First-principles data

Formula & Symmetry & Case & Functional & Remark & V/N [Å³ per atom] & observed \\
\hline
Na$_2$HgSiS$_3$Se & #8 & - & DFT-PBEsol & - & 23.0 & - \\
SrCaO$_4$ & #5 & (001) biaxial strain, ε = -3% & DFT-PBEsol & - & 13.3 & - \\
NiAu$_2$CuSn$_2$ & #71 & uniaxial strain ∥ [001]: +2.25% & DFT (r2SCAN) & - & 17.7 & - \\
In$_2$GaAlSb$_3$As & #1 & - & DFT (r2SCAN) & - & 30.2 & - \\
MoSn$_3$S$_7$Se & #156 & - & rVV10 & - & 22.7 & - \\
ScHfIrRh & #216 & - & BLYP+SOC & - & 18.0 & - \\
IrCu & I41/amd & - & rev-vdW-DF2 & - & 13.2 & - \\
Cu$_3$Rh$_2$Pt & #156 & - & mBEEF & - & 12.8 & - \\
LaRh$_2$Zn$_3$ & #191 & - & DFT (r2SCAN) & - & 17.5 & - \\
CdSe & #180 & - & optPBE-vdW & - & 26.8 & CdSe (P63mc): volume 28.05 Å³/atom (diffraction) \\
Cu$_2$Al$_2$STe$_3$ & #5 & - & mBEEF & - & 24.7 & - \\
Al3NAs2 & I-4m2 & at 4 GPa & LAK & - & 17.5 & - \\
MnMo$_4$ & #166 & - & hybrid DFT (HSE06) & not the ground state; doubtful & 15.4 & - \\
Mg$_2$TiCd & #123 & - & rSCAN & not the ground state & 20.0 & - \\
TiMo3 & Immm & - & DFT-PBEsol & - & 15.3 & - \\
Nb$_6$CN$_2$ & #149 & - & vdW-DF3-opt2 & - & 13.5 & - \\